DFT results

[WC] Y2RhGa6 (space group P-3), neutral Y monovacancy, 27-atom cell: electronic density of states near the Fermi level (within about 0.4 eV) = 0.507 states/eV per atom
[PBEsol] In2Al (space group Fddd), neutral Al on the In site (13-fold site), 36-atom cell: electronic density of states near the Fermi level (within about 0.4 eV) = 0.449 states/eV per atom
[LDA] FeSi2 (space group Cmce), Os substituting for Fe (site 2 of 2), 1 in 8: calculated largest energy gap near the Fermi level = 0.529 eV, calculated occupied-unoccupied gap = 0.529 eV [measured: undoped FeSi2 (Cmce): band gap = 0.87 eV (direct, optical absorption)]
[r2SCAN+D3(BJ)] Sn2GeS2Se4, sheet: VBM depth below vacuum = 6.22 eV
[HSE06] scheelite-type CaMoO4, substitutional vanadium impurity at the Mo site, 1 in 8: calculated largest energy gap near the Fermi level = 3.838 eV, calculated occupied-unoccupied gap = 0.640 eV, total spin moment m_s of the cell = 1 μ_B, maximum site-projected spin moment = 0.251 μ_B [measured: undoped CaMoO4 (tetragonal scheelite, I41/a): band gap = 3.79 eV (powder, UV-vis diffuse reflectance)]
[MS1] Zr5Pb3Se (space group P6_3/mcm), substitutional S impurity at the Se site, 1 in 4 (remark: doubtful: it includes the strain energy of another functional's geometry): substitution energy E_sub = -0.74 eV
[PBEsol] Co3Cu4 (11-20) (space group R3m), 6.2 Å film: vacuum work function = 4.54 eV
[r²SCAN] NaOsO3 (space group Pnma): unit-cell parameter a = 5.371 angstrom, unit-cell edge length b = 7.535 angstrom, cell parameter along the c axis = 5.309 angstrom, mass per unit volume = 8.075 g/cm³, mean nearest-neighbor separation = 2.002 angstrom, closest atom–atom distance = 1.931 angstrom [measured: a = 5.384, b = 7.58, c = 5.328 Å (synchrotron powder XRD, on the paper's own axes)]
[N12] Sc4Zr (space group I4/m): electronic density of states near the Fermi level (within about 0.2 eV) = 1.584 states/eV per atom
[PBEsol+SOC] U2RhC2 (space group I4/mmm) (remark: doubtful): electronic density of states near the Fermi level (within about 0.2 eV) = 2.083 states/eV per atom, maximum site-projected spin moment = 0.455 μ_B, max. abs. orbital moment on a single atom = 0.420 μ_B
[EV93] La4PdZn (space group P4/mcc), Au substituting for Pd, 1 in 4: electronic density of states near the Fermi level (within about 0.4 eV) = 1.338 states/eV per atom
[PBEsol] Ca3RhGa3Ge2 (10-10) (space group P-62m), 17.8 Å film: surface energy per unit area = 1.01 J/m²
[TM] Ag2In3 (110) (space group C2/m), 9.0 Å film: vacuum work function = 3.96 eV
[SCAN+rVV10] PdAu3In3Sn3 (space group P3m1), neutral Au vacancy (next to 1 Au, 1 In and 6 Sn), 30-atom cell, from the pure elements (remark: doubtful: it includes the strain energy of another functional's geometry): energy of formation = 1.41 eV
[PBEsol] ZrTa2C (space group Cmmm), (100) surface, 4.8 Å film: electronic density of states near the Fermi level (within about 0.2 eV) = 1.104 states/eV per atom
[PBEsol] Ge5Si (space group C2), neutral Si monovacancy, 48-atom cell, Si-rich: energy of formation = 1.81 eV
[HSE03] Ta2WC3 (001) (space group I4/mmm), 6.6 Å film: electronic density of states near the Fermi level (within about 0.2 eV) = 0.347 states/eV per atom
[LDA] HfSSe (space group P1), substitutional Sb impurity at the Se site (site 1 of 5), 1 in 10 (remark: doubtful): total spin moment m_s of the cell = 0.001 μ_B, maximum site-projected spin moment = 0.000 μ_B
[r2SCAN+rVV10] Ge2O3 (space group R-3), freestanding sheet, 2 layers: VBM depth below vacuum = 5.99 eV
[HISS] FeAlGe (space group P4/nmm): calculated band-gap energy = 0.00 eV
[PET-OMAD-S (machine-learned potential)] MgHf12In3 (space group P4/mmm): modulus of rigidity (Hill average) = 40.09 GPa, polycrystalline Young's modulus (Hill) = 105.0 GPa, elastic tensor component C11 = 119.4 GPa, elastic tensor component C12 = 78.54 GPa, elastic tensor component C13 = 78.21 GPa, elastic tensor component C33 = 120.0 GPa
[rev-vdW-DF2] Au8Cu3 (space group C2/m), neutral interstitial H, 33-atom cell, Cu-rich (remark: doubtful: it includes the strain energy of another functional's geometry): energy of formation = 0.74 eV
[HSE06] NbTa7Mo (space group Imm2): electronic density of states near the Fermi level (within about 0.4 eV) = 0.978 states/eV per atom, mixing enthalpy with respect to I4/mmm NbMo8 and I4/mmm NbTa8 = -45.21 meV/atom
[HSE06] ordered InAs0.4Sb0.6 (11-20) (space group R-3m), 6.1 Å film: vacuum work function = 4.24 eV
[HSE06] ZrRhCuIn (space group F-43m), (110) surface, 11.3 Å film: calculated band-gap energy = 0.00 eV
[N12-SX] ordered Mg0.2Hg0.8Se (100) (space group I-4m2), 4.3 Å film: calculated band-gap energy = 1.99 eV
[r²SCAN] Hf2InB2 (110) (space group Cmmm), 12.1 Å film: calculated band-gap energy = 0.00 eV
[r2SCAN+D4] Cd2HgS2Te (100) (space group I-4m2), 10.8 Å film: calculated band-gap energy = 1.09 eV
[r²SCAN] AgAsO3 (11-20) (space group R-3), 9.8 Å film: conduction band minimum below the vacuum level = 5.12 eV
[r²SCAN] Fe5NiAl6 (010) (space group Cmmm), 6.0 Å film: electronic density of states near the Fermi level (within about 0.2 eV) = 0.641 states/eV per atom, near-E_F spin polarization = -43.82 %, maximum site-projected spin moment = 2.415 μ_B
[PET-OMat-S (machine-learned potential)] Rh4Ni3PtGe4 (space group P-43m): bulk modulus B_0 = 160 GPa
[PBEsol] TiV2Sn (space group P4_2/mmc): electronic density of states near the Fermi level (within about 0.4 eV) = 1.377 states/eV per atom